We ran PET-OMAD-S (machine-learned potential) on ScHfN [#187] and found that its C44 is 41.13 GPa, its Poisson's ratio from the Hill-averaged bulk and shear moduli is 0.263, its polycrystalline longitudinal sound velocity is 4.954 km s⁻¹, its aggregate shear-wave velocity VS is 2.810 km s⁻¹ and its elastic Debye temperature θD is 376.1 K. When In4NAs2Bi [#82] is calculated with DFT-LDA, the C44 is 30.31 GPa, the Poisson's ratio from the Hill-averaged bulk and shear moduli is 0.335, the polycrystalline longitudinal sound velocity is 3.795 km s⁻¹, the aggregate shear-wave velocity VS is 1.891 km s⁻¹ and the elastic Debye temperature θD is 214.0 K. When Hf2In [#194] is calculated with PET-OMAD-S (machine-learned potential), the C44 is 43.69 GPa, the frequency of the highest optical mode at Γ in the computed cell is 176.9 cm⁻¹, the Poisson's ratio from the Hill-averaged bulk and shear moduli is 0.297, the polycrystalline longitudinal sound velocity is 3.768 km s⁻¹, the aggregate shear-wave velocity VS is 2.025 km s⁻¹ and the elastic Debye temperature θD is 243.7 K. When RhPtGe [F-43m] is calculated with DFT (PBEsol), the C44 is 52.87 GPa, the Poisson's ratio from the Hill-averaged bulk and shear moduli is 0.353, the polycrystalline longitudinal sound velocity is 4.804 km s⁻¹, the aggregate shear-wave velocity VS is 2.290 km s⁻¹ and the elastic Debye temperature θD is 306.4 K. When Hf4CuGeC2 [#187] is calculated with PET-OMAD-S (machine-learned potential), the C44 is 66.96 GPa and the Poisson's ratio from the Hill-averaged bulk and shear moduli is 0.284. We ran PET-OMat-S (machine-learned potential) on Ni2AgGa [#139] and found that its C44 is 60.50 GPa, its Poisson's ratio from the Hill-averaged bulk and shear moduli is 0.376, its polycrystalline longitudinal sound velocity is 4.635 km s⁻¹, its aggregate shear-wave velocity VS is 2.068 km s⁻¹ and its elastic Debye temperature θD is 293.8 K. We ran PET-MAD-S 1.6 (machine-learned potential) on Sc2GaAlN4 [#123] and found that its C44 is 184.5 GPa, its Poisson's ratio from the Hill-averaged bulk and shear moduli is 0.193, its polycrystalline longitudinal sound velocity is 9.370 km s⁻¹, its aggregate shear-wave velocity VS is 5.781 km s⁻¹ and its elastic Debye temperature θD is 874.6 K. When K2RbBiF6 [#146] is calculated with DFT (PBEsol), the C44 is 11.02 GPa, the frequency of the highest optical mode at Γ in the computed cell is 416.7 cm⁻¹, the mixing energy relative to Rb3BiF6 and K3BiF6 in the R3 structure is 1.304 meV atom⁻¹, the Poisson's ratio from the Hill-averaged bulk and shear moduli is 0.331, the polycrystalline longitudinal sound velocity is 3.176 km s⁻¹ and the aggregate shear-wave velocity VS is 1.596 km s⁻¹. We ran PET-OMat-S (machine-learned potential) on Hf2Co [I4/mcm] and found that its C44 is 26.13 GPa and its Poisson's ratio from the Hill-averaged bulk and shear moduli is 0.401. We ran SevenNet-0 (machine-learned potential) on K2InH5 [#123] and found that its C44 is 13.31 GPa, its Poisson's ratio from the Hill-averaged bulk and shear moduli is 0.254, its polycrystalline longitudinal sound velocity is 3.520 km s⁻¹, its aggregate shear-wave velocity VS is 2.022 km s⁻¹ and its elastic Debye temperature θD is 260.5 K. We ran DFT (PBEsol) on Hg2Cd4SeTe5 [P3m1] and found that its C44 is 11.95 GPa, its Poisson's ratio from the Hill-averaged bulk and shear moduli is 0.354, its polycrystalline longitudinal sound velocity is 3.053 km s⁻¹, its aggregate shear-wave velocity VS is 1.450 km s⁻¹ and its elastic Debye temperature θD is 151.0 K. We ran hybrid DFT (HSE06) on PdSn2 [#225] and found that its C44 is 23.56 GPa, its Poisson's ratio from the Hill-averaged bulk and shear moduli is 0.373, its polycrystalline longitudinal sound velocity is 3.777 km s⁻¹, its aggregate shear-wave velocity VS is 1.702 km s⁻¹ and its elastic Debye temperature θD is 201.9 K. Measurements on PdSn2 (tetragonal, I41/acd) find a Debye temperature of 172.2 K (calorimetric, low-temperature heat capacity).